Calculated properties

Within revTPSS, Sn$_{2}$Pd [Fm$\bar{3}$m] (uniaxial strain ∥ [001]: +3%) is found to have an average DOS within approximately ±0.2 eV of the Fermi level of 0.395 states/eV per atom, a mean Fermi speed of 9.432 10⁵ m/s and a σ (uniaxial, tension positive) of 1.728 GPa.
Ga$_{2}$ZnSc$_{3}$ [P4/mmm] was studied in r2SCAN meta-GGA, where its lattice parameter a equals 3.317 Å, its cell length c equals 10.12 Å, its D$_{calc}$ equals 5.069 g cm⁻³ and its mean nearest-neighbour (NN) spacing equals 2.880 Å.
Within r2SCAN meta-GGA, Ga$_{2}$InP$_{2}$As [I$\bar{4}$m2] (under an applied pressure of 1.5 GPa) is found to have a ΔV/V$_{0}$ of -1.887 %.
Within HSE06 hybrid DFT, MgCs$_{2}$C$_{2}$O$_{6}$ [R$\bar{3}$m] is found to have an average volume per atom of 17 Å^3/atom.
ordered GeS$_{0.2}$Se$_{0.8}$ [C2/m] was studied in DFT (PBEsol), where its average volume per atom equals 21 Å^3/atom.
Within DFT-LDA, rock-salt GaN [Fm-3m] (-3% biaxial strain in the (111) plane, other dimensions held) (remark: doubtful: the pseudopotential, basis or grid may have caused an error) is found to have a min. optical phonon freq. at Γ (imag. as negative) of 398.9 1/cm.
In the lab, NaBr (Fm-3m) shows a volume of 26.65 Å³/atom (305 K, diffraction). rocksalt NaBr was studied in r2SCAN meta-GGA, where its average volume per atom equals 26 Å^3/atom.
Within r2SCAN meta-GGA, ZrMgO$_{3}$ [R32] is found to have a D$_{calc}$ of 4.383 g cm⁻³, a mean nearest-neighbour (NN) spacing of 2.063 Å, a lattice parameter a of 5.289 Å and a mean bond length between the Zr site and its 6 nearest neighbours of 2.129 Å.
Sc$_{3}$La [Cmmm] was studied in DFT (PBEsol), where its intrinsic resistivity at 300 K equals 75 μΩ cm.
SnAu$_{4}$Sb [P4mm] was studied in HISS, where its average volume per atom equals 21 Å^3/atom.
Within N12, In2Ga3P4Sb [Cm] is found to have an electron band mass of 0.08 m_0.
Within r2SCAN meta-GGA, Cu2GaBTe4 [I-4] (-1% uniaxial strain along [100]) (remark: without LO-TO splitting) is found to have an ω$_{max}$(Γ) of 483 1/cm.
SrLi$_{2}$SiS$_{4}$ [I$\bar{4}$2m] was studied in PET-MAD-S 1.6 (machine-learned potential), where its average volume per atom equals 20 Å^3/atom.
Within r2SCAN meta-GGA, Ni$_{4}$MnEr [F$\bar{4}$3m] is found to have an average DOS within approximately ±0.2 eV of the Fermi level of 0.738 states/eV per atom, a DOS spin polarization near E$_{F}$ of -66.66 % and a maximum atom-resolved spin moment of 4.056 μB.
Within DFT-LDA, ZrSnTi2Te8 [C2/m] (remark: doubtful: it includes the strain energy of another functional's geometry) is found to have a formation enthalpy of -0.5 eV/atom.
Ga$_{5}$Hf$_{3}$ [Pmmm] was studied in PET-MAD-S 1.6 (machine-learned potential) (remark: without LO-TO splitting), where its ω$_{max}$(Γ) equals 219 1/cm.
ordered Mg$_{0.75}$Hg$_{0.25}$S$_{0.5}$Se$_{0.5}$ [R3m] was studied in r2SCAN meta-GGA, where its min. optical phonon freq. at Γ (imag. as negative) equals 27.70 1/cm.
SnPb2SSe2 [P-3m1] was studied in r2SCAN meta-GGA, where its formation enthalpy equals -0.6 eV/atom.
Within HSE06 hybrid DFT, Pd$_{2}$HfSr [P4/mmm] is found to have a formation enthalpy of -0.7 eV/atom.
Within HSE06 hybrid DFT, InSbO$_{3}$ [R3m] is found to have an electron band mass of 0.44 m_0.
In$_{2}$AgAsS$_{2}$ [I$\bar{4}$m2] was studied in HSE06 hybrid DFT, where its calculated lowest direct band-gap energy E$_{dir}$ equals 0.802 eV.
Within r2SCAN+SOC, GaPt$_{2}$Sc$_{3}$ [P4/mmm] is found to have a formation enthalpy of -1.1 eV/atom.
ZnCaAsH [R$\bar{3}$m] was studied in DFT (PBEsol), where its elastic Debye temperature θ$_{D}$ equals 403.8 K.
ordered Hf$_{0.5}$Ti$_{0.5}$Fe$_{2}$ [F$\bar{4}$3m] was studied in AM05+SOC (remark: doubtful), where its average DOS within approximately ±0.2 eV of the Fermi level equals 0.822 states/eV per atom, its maximum atom-resolved spin moment equals 1.901 μB and its max. abs. orbital moment on a single atom equals 0.047 μB.